First-principles data

Task: estimate the r2SCAN+U result for MnSbO2F (space group Cc).
Answer: site magnetic moment (max.) 4.14 Bohr magnetons, magnetization 0.00 T and lowest energy among non-FM spin configurations, referenced to FM -15 meV per magnetic atom

Q: What does DFT-PBE give for Be2Rh2Eu (space group I4/mmm)?
A: The site magnetic moment (max.) is 6.59 Bohr magnetons, the magnetization is 0.97 T, the abs((N_↑ − N_↓)/(N_↑ + N_↓)) at EF is 77 % and the lowest energy among non-FM spin configurations, referenced to FM is 1 meV per magnetic atom.

Q: What does DFT-r2SCAN give for SnCoLi2S4 (space group Pc)?
A: The site magnetic moment (max.) is 2.36 Bohr magnetons, the magnetization is 0.00 T and the lowest energy among non-FM spin configurations, referenced to FM is -1 meV per magnetic atom.

Task: estimate the DFT-r2SCAN result for ScNiCsTe3 (space group Cmcm).
Answer: site magnetic moment (max.) 1.15 Bohr magnetons, magnetization 0.00 T, abs((N_↑ − N_↓)/(N_↑ + N_↓)) at EF 0.0 % and lowest energy among non-FM spin configurations, referenced to FM -29.4 meV per magnetic atom

Q: What does r2SCAN+U give for VAsO4 (space group I41md)?
A: The site magnetic moment (max.) is 1.45 Bohr magnetons, the magnetization is 0.00 T and the lowest energy among non-FM spin configurations, referenced to FM is -6 meV per magnetic atom.

Q: What does DFT-r2SCAN give for PtGdAs (space group P-6m2)?
A: The site magnetic moment (max.) is 7.09 Bohr magnetons, the magnetization is 1.35 T, the abs((N_↑ − N_↓)/(N_↑ + N_↓)) at EF is 11 % and the lowest energy among non-FM spin configurations, referenced to FM is 18 meV per magnetic atom.

Task: estimate the r2SCAN+U+rVV10 result for WTcCl7 (space group C2/m).
Answer: site magnetic moment (max.) 1.92 Bohr magnetons and magnetization 0.32 T

Q: What does DFT-r2SCAN give for Cr2F5 (dichromium pentafluoride) (space group C2/c)?
A: The site magnetic moment (max.) is 3.03 Bohr magnetons, the magnetization is 0.00 T and the lowest energy among non-FM spin configurations, referenced to FM is -11.7 meV per magnetic atom.
In experiments on Cr2F5 (C2/c), the ordered moment is 2.66 μB (for Cr, 2 K, neutron powder diffraction).